DFT results

Task: estimate the LDA+SOC result for IrRhCdAl (F-43m).
Answer: volume 14 Å³/atom

Task: estimate the r2SCAN result for ordered NbNiSi₀.₇₅Ge₀.₂₅ (I4mm, tetragonal).
Answer: density 7.726 g/cm³, mean distance to the nearest neighbour 2.419 Å, lattice constant a 5.046 Å, lattice constant c 12.89 Å, mean distance from Si to its 4 nearest neighbours 2.299 Å and mean distance from Ge to its 4 nearest neighbours 2.358 Å

Task: estimate the r2SCAN result for PbHgSSe (P3m1, trigonal).
Answer: calculated band gap 1.1 eV

Task: estimate the PBEsol result for RhPt₂Al₂ (P3̄m1, trigonal) (remark: without LO-TO splitting).
Answer: highest zone-center phonon 351 cm-1

Q: What does r2SCAN give for PdPtS₂ (I4₁22, tetragonal)?
A: The formation energy is -0.5 eV/atom.

Task: estimate the r2SCAN result for Au₃VS₃Se (R3m, rhombohedral).
Answer: hole mass (harmonic mean over directions) 0.495 m_e

Q: What does r2SCAN give for MnCoZn₄ (P4/mmm, tetragonal) (-1% uniaxial strain along [100]) (remark: doubtful; without LO-TO splitting)?
A: The highest zone-center phonon is 231 cm-1.

Q: What does LDA give for TiRhNiCu (Pmmm, orthorhombic)?
A: The formation energy is -0.5 eV/atom.

Q: What does SOGGA give for MgW₄AlC₂ (P6̄m2, hexagonal)?
A: The density of states within about 0.2 eV of the Fermi level is 0.550 states/eV per atom.

Q: What does SevenNet-l3i5 (machine-learned potential) give for ordered Pd₃In₁.₅Ga₀.₅Tl (Cmmm, orthorhombic)?
A: The formation energy is -0.4 eV/atom.

Q: What does r2SCAN give for CdTiBr₆ (R3̄, rhombohedral)?
A: The density is 4.690 g/cm³, the mean distance to the nearest neighbour is 2.552 Å, the lattice constant a is 6.601 Å, the lattice constant c is 18.00 Å and the mean distance from the Ti site to its 6 nearest neighbours is 2.518 Å.

Q: What does r2SCAN+SOC give for MgSn₂ (P6̄2m, hexagonal) (on the lattice of MgIn2) (remark: doubtful)?
A: The density of states within about 0.2 eV of the Fermi level is 0.430 states/eV per atom.

Q: What does HISS give for cubic perovskite BaNbO₃?
A: The density of states within about 0.4 eV of the Fermi level is 0.212 states/eV per atom.

In the lab, unstrained MgTe (hexagonal, P63mc) shows a density of 3.86 g/cm³. In the lab, unstrained MgTe (wurtzite, P63mc) shows a = 4.54, c = 7.39 Å (298 K).
Q: What does r2SCAN give for wurtzite magnesium telluride (-3% uniaxial strain along [11-20])?
A: The lattice constant a is 4.587 Å, the lattice constant c is 7.504 Å, the density is 3.773 g/cm³, the mean distance to the nearest neighbour is 2.783 Å, the shortest distance from Mg to its first shell of neighbours is 2.783 Å and the longest distance from Mg to its first shell of neighbours is 2.801 Å.

Task: estimate the r2SCAN result for LuNbO₄ (lutetium niobate) (P2/c, monoclinic) (remark: doubtful: two programs disagree under PBEsol).
Answer: mean distance to the nearest neighbour 1.959 Å

Q: What does PBEsol give for NiCu₂ (I4/mmm, tetragonal) (on the lattice of NiAu2)?
A: The lowest optical phonon at the zone centre (negative if imaginary) is 81.77 cm⁻¹.

Q: What does PBEsol give for BaCuZnAl (R3m, rhombohedral)?
A: The formation energy is -0.2 eV/atom.

Experimentally, Mn2CoIn (F-43m) has a saturation moment per atom of 0.475 μB (polycrystal, 5 K, SQUID).
Task: estimate the r2SCAN+rVV10 result for Mn₂CoIn (F4̄3m, cubic) (remark: not the ground state).
Answer: magnetic moment 2.1 μB/atom

Q: What does PBEsol give for ordered MgSn₀.₅Si₀.₅N₂ (I4̄2m, tetragonal) (at 2 GPa)?
A: The calculated smallest direct gap is 1.910 eV.

Q: What does HSE06 give for TiOsCoGa (F4̄3m, cubic)?
A: The shear modulus (Hill average) is 138.6 GPa, the Young's modulus (Hill average) is 348.4 GPa, the elastic constant C11 is 397.2 GPa, the elastic constant C12 is 159.2 GPa, the elastic constant C44 is 153.5 GPa and the Poisson's ratio (Hill average) is 0.257.

Q: What does LDA give for MgGeZn2S4 (Pmm2)?
A: The formation energy is -0.7 eV/atom.

Q: What does PET-OMAD-S (machine-learned potential) give for HfTe₂ (hafnium ditelluride) (P3̄m1, trigonal)?
A: The volume is 29 Å³/atom.

Task: estimate the PBEsol result for Pb3C2Ge (Imm2).
Answer: formation energy 1.2 eV/atom

Q: What does r2SCAN give for AgSbSe2 (Pnma) (remark: without LO-TO splitting)?
A: The highest zone-center phonon is 221 cm-1.

Task: estimate the r2SCAN result for Cd₄Zn₃S₅Te₂ (R3m, rhombohedral) (-0.5% biaxial strain in the (0001) plane) (remark: doubtful: the gap is so narrow that the bands may be crossed or inverted).
Answer: calculated band gap 0.0 eV

Q: What does PBEsol+D3(BJ) give for Ag₂Li₂SrP₂ (R3̄m, rhombohedral) (remark: doubtful: it includes the strain energy of another functional's geometry)?
A: The formation energy is -0.6 eV/atom.

Task: estimate the PBEsol result for Pt₆Cd₃Ag (Pm, monoclinic).
Answer: formation energy -0.1 eV/atom

Task: estimate the BEEF-vdW result for ZrIrCuIn (F4̄3m, cubic).
Answer: density of states within about 0.2 eV of the Fermi level 0.740 states/eV per atom, mean Fermi velocity 3.592 10⁵ m/s, Drude plasma energy (mean over directions) 4.024 eV and resistivity times mean free path, ρλ (mean over directions) 12.24 10⁻¹⁶ Ω m²

Task: estimate the WC result for MoAlB4 (P6/mmm).
Answer: density of states within about 0.2 eV of the Fermi level 0.384 states/eV per atom

Q: What does PET-MAD-S 1.6 (machine-learned potential) give for LiLuTe₂ (R3̄m, rhombohedral)?
A: The formation energy is -1.5 eV/atom.

Q: What does PBEsol give for CsAgHgSe₂ (I4̄m2, tetragonal)?
A: The volume is 28 Å³/atom.

Task: estimate the PBEsol result for Zr₆CuP₂ (P6̄2m, hexagonal).
Answer: volume 18 Å³/atom